Ta7O16(BO3) (Pm) (temperature: 300) was studied in GGA-PBEsol, where its lattice thermal conductivity in its best direction at 300 K by the Boltzmann equation in PBEsol equals 5.68 W/(m K), its mean lattice thermal conductivity with one isotope of each element at 300 K by the Boltzmann equation in PBEsol equals 2.97 W/(m K), its share of the heat-carrying phonons' scattering that is by four-phonon collisions at 300 K by the Boltzmann equation in PBEsol equals 17.4 %, its free path beyond which half of the heat is carried at 300 K by the Boltzmann equation in PBEsol equals 6.6 nm, its lattice thermal conductivity along a at 300 K by the Boltzmann equation in PBEsol equals 1.85 W/(m K) and its lattice thermal conductivity along b at 300 K by the Boltzmann equation in PBEsol equals 5.68 W/(m K). Within GGA-PBEsol, Cs2PbGe (I-42d) (temperature: 300) is found to have a lattice thermal conductivity in its best direction at 300 K by the Boltzmann equation in PBEsol of 0.20 W/(m K), a mean lattice thermal conductivity with one isotope of each element at 300 K by the Boltzmann equation in PBEsol of 0.20 W/(m K), a share of the heat-carrying phonons' scattering that is by four-phonon collisions at 300 K by the Boltzmann equation in PBEsol of 9.0 %, a free path beyond which half of the heat is carried at 300 K by the Boltzmann equation in PBEsol of 12.4 nm, a lattice thermal conductivity along a at 300 K by the Boltzmann equation in PBEsol of 0.20 W/(m K) and a lattice thermal conductivity along b at 300 K by the Boltzmann equation in PBEsol of 0.20 W/(m K). Within GGA-PBEsol, AlK$_{5}$O$_{4}$ (Pbca, orthorhombic) (temperature: 300) is found to have a lattice thermal conductivity in its best direction at 300 K by the Boltzmann equation in PBEsol of 0.87 W/(m K), a mean lattice thermal conductivity with one isotope of each element at 300 K by the Boltzmann equation in PBEsol of 0.82 W/(m K), a share of the heat-carrying phonons' scattering that is by four-phonon collisions at 300 K by the Boltzmann equation in PBEsol of 14.1 %, a free path beyond which half of the heat is carried at 300 K by the Boltzmann equation in PBEsol of 11.9 nm, a lattice thermal conductivity along a at 300 K by the Boltzmann equation in PBEsol of 0.80 W/(m K) and a lattice thermal conductivity along b at 300 K by the Boltzmann equation in PBEsol of 0.87 W/(m K). spinel magnesium cobaltite (temperature: 300) was studied in GGA-PBEsol, where its lattice thermal conductivity in its best direction at 300 K by the Boltzmann equation in PBEsol equals 50.76 W/(m K), its mean lattice thermal conductivity with one isotope of each element at 300 K by the Boltzmann equation in PBEsol equals 51.61 W/(m K), its share of the heat-carrying phonons' scattering that is by four-phonon collisions at 300 K by the Boltzmann equation in PBEsol equals 2.4 %, its free path beyond which half of the heat is carried at 300 K by the Boltzmann equation in PBEsol equals 189.2 nm, its lattice thermal conductivity along a at 300 K by the Boltzmann equation in PBEsol equals 50.76 W/(m K) and its lattice thermal conductivity along b at 300 K by the Boltzmann equation in PBEsol equals 50.76 W/(m K). Ag$_{2}$CdGeS$_{4}$ (I$\bar{4}$2m, tetragonal) (temperature: 300) was studied in GGA-PBEsol, where its lattice thermal conductivity in its best direction at 300 K by the Boltzmann equation in PBEsol equals 0.87 W/(m K), its mean lattice thermal conductivity with one isotope of each element at 300 K by the Boltzmann equation in PBEsol equals 0.84 W/(m K), its share of the heat-carrying phonons' scattering that is by four-phonon collisions at 300 K by the Boltzmann equation in PBEsol equals 33.9 %, its free path beyond which half of the heat is carried at 300 K by the Boltzmann equation in PBEsol equals 16.5 nm, its lattice thermal conductivity along a at 300 K by the Boltzmann equation in PBEsol equals 0.87 W/(m K) and its lattice thermal conductivity along b at 300 K by the Boltzmann equation in PBEsol equals 0.87 W/(m K). Within GGA-PBEsol, rhombohedral aluminum trifluoride (temperature: 300, grain: 20) is found to have a lattice thermal conductivity in its best direction at 300 K by the Boltzmann equation in PBEsol of 19.53 W/(m K), a mean lattice thermal conductivity with one isotope of each element at 300 K by the Boltzmann equation in PBEsol of 16.60 W/(m K), a share of the heat-carrying phonons' scattering that is by four-phonon collisions at 300 K by the Boltzmann equation in PBEsol of 8.9 %, a free path beyond which half of the heat is carried at 300 K by the Boltzmann equation in PBEsol of 9.3 nm, a lattice thermal conductivity along a at 300 K by the Boltzmann equation in PBEsol of 15.14 W/(m K) and a lattice thermal conductivity along b at 300 K by the Boltzmann equation in PBEsol of 15.14 W/(m K). When AlF3 (phase not stated) is measured, the thermal conductivity is 0.31 W/(m K) (cross-plane, 0.194-0.544 um film on sapphire). Within GGA-PBEsol, Ga$_{2}$GeN$_{4}$Zn (I$\bar{4}$2m, tetragonal) (temperature: 300, grain: 20) is found to have a lattice thermal conductivity in its best direction at 300 K by the Boltzmann equation in PBEsol of 92.23 W/(m K), a mean lattice thermal conductivity with one isotope of each element at 300 K by the Boltzmann equation in PBEsol of 98.64 W/(m K), a share of the heat-carrying phonons' scattering that is by four-phonon collisions at 300 K by the Boltzmann equation in PBEsol of 3.8 %, a free path beyond which half of the heat is carried at 300 K by the Boltzmann equation in PBEsol of 364.4 nm, a lattice thermal conductivity along a at 300 K by the Boltzmann equation in PBEsol of 87.55 W/(m K) and a lattice thermal conductivity along b at 300 K by the Boltzmann equation in PBEsol of 87.55 W/(m K). Within GGA-PBEsol, BiCs$_{2}$O$_{6}$V (Pnma, orthorhombic) (temperature: 300) is found to have a lattice thermal conductivity in its best direction at 300 K by the Boltzmann equation in PBEsol of 1.07 W/(m K), a mean lattice thermal conductivity with one isotope of each element at 300 K by the Boltzmann equation in PBEsol of 0.65 W/(m K), a share of the heat-carrying phonons' scattering that is by four-phonon collisions at 300 K by the Boltzmann equation in PBEsol of 20.4 %, a free path beyond which half of the heat is carried at 300 K by the Boltzmann equation in PBEsol of 2.3 nm, a lattice thermal conductivity along a at 300 K by the Boltzmann equation in PBEsol of 0.54 W/(m K) and a lattice thermal conductivity along b at 300 K by the Boltzmann equation in PBEsol of 1.07 W/(m K). Within GGA-PBEsol, Heusler Ru$_{2}$SnTi (temperature: 300) (remark: without scattering by electrons) is found to have a lattice thermal conductivity in its best direction at 300 K by the Boltzmann equation in PBEsol of 17.93 W/(m K), a mean lattice thermal conductivity with one isotope of each element at 300 K by the Boltzmann equation in PBEsol of 21.35 W/(m K), a lattice thermal conductivity along a at 300 K by the Boltzmann equation in PBEsol of 17.93 W/(m K), a lattice thermal conductivity along b at 300 K by the Boltzmann equation in PBEsol of 17.93 W/(m K) and a lattice thermal conductivity along c at 300 K by the Boltzmann equation in PBEsol of 17.93 W/(m K). Os$_{3}$PtSb$_{12}$Sr (R$\bar{3}$, rhombohedral) (temperature: 300) was studied in GGA-PBEsol, where its lattice thermal conductivity in its best direction at 300 K by the Boltzmann equation in PBEsol equals 5.01 W/(m K), its mean lattice thermal conductivity with one isotope of each element at 300 K by the Boltzmann equation in PBEsol equals 4.63 W/(m K), its share of the heat-carrying phonons' scattering that is by four-phonon collisions at 300 K by the Boltzmann equation in PBEsol equals 12.6 %, its free path beyond which half of the heat is carried at 300 K by the Boltzmann equation in PBEsol equals 74.8 nm, its lattice thermal conductivity along a at 300 K by the Boltzmann equation in PBEsol equals 4.39 W/(m K) and its lattice thermal conductivity along b at 300 K by the Boltzmann equation in PBEsol equals 4.39 W/(m K). wurtzite-derived beryllium silicon nitride (temperature: 300) was studied in GGA-PBEsol, where its lattice thermal conductivity in its best direction at 300 K by the Boltzmann equation in PBEsol equals 159.87 W/(m K), its mean lattice thermal conductivity with one isotope of each element at 300 K by the Boltzmann equation in PBEsol equals 163.62 W/(m K), its share of the heat-carrying phonons' scattering that is by four-phonon collisions at 300 K by the Boltzmann equation in PBEsol equals 1.7 %, its free path beyond which half of the heat is carried at 300 K by the Boltzmann equation in PBEsol equals 225.1 nm, its lattice thermal conductivity along a at 300 K by the Boltzmann equation in PBEsol equals 159.15 W/(m K) and its lattice thermal conductivity along b at 300 K by the Boltzmann equation in PBEsol equals 153.50 W/(m K). corundum-type chromic oxide (temperature: 300, grain: 20) was studied in GGA-PBEsol (remark: without scattering by spins), where its lattice thermal conductivity in its best direction at 300 K by the Boltzmann equation in PBEsol equals 45.82 W/(m K), its mean lattice thermal conductivity with one isotope of each element at 300 K by the Boltzmann equation in PBEsol equals 34.19 W/(m K), its lattice thermal conductivity along a at 300 K by the Boltzmann equation in PBEsol equals 27.84 W/(m K), its lattice thermal conductivity along b at 300 K by the Boltzmann equation in PBEsol equals 27.84 W/(m K) and its lattice thermal conductivity along c at 300 K by the Boltzmann equation in PBEsol equals 45.82 W/(m K). Experimentally, it has a thermal conductivity of 7.5 W/(m K) (ceramic) and a thermal conductivity of 13 W/(m K) (300 K).